Calculated properties

trigonal tantalum niobium silicide (TaNbSi) [P3m1, #156] by r2SCAN meta-GGA → atomic volume 17.6 Å^3/atom
tetragonal B₃N₂As [I4̄m2, #119], (001) in-plane biaxial strain of +0.8% by DFT (PBE) → atomic volume 8.4 Å^3/atom
cubic perovskite potassium magnesium hydride, ε_[111] = -0.75%, uniaxial by DFT (PBEsol) → atomic volume 12.4 Å^3/atom [experimental value: unstrained KMgH3 (Pm-3m): volume 13.04 Å³/atom (diffraction)]
antifluorite magnesium silicide, ε_[001] = +1.5%, uniaxial by LAK → atomic volume 21.2 Å^3/atom [experimental value: unstrained Mg2Si (Fm-3m): volume 21.22 Å³/atom (diffraction)]
full-Heusler ScPd₂Sn by PET-OMAD-S (machine-learned potential) → atomic volume 17.1 Å^3/atom [experimental value: volume 17.19 Å³/atom (diffraction)]
WNb [Pm-3m] by DFT-LDA → atomic volume 16.1 Å^3/atom
hexagonal niobium diboride, ε_[112̄0] = +2%, uniaxial by DFT (PBEsol) → atomic volume 9.2 Å^3/atom
hexagonal niobium vanadium nitride (Nb₂VN₃) [P6̄m2, #187] by r2SCAN meta-GGA → atomic volume 10.1 Å^3/atom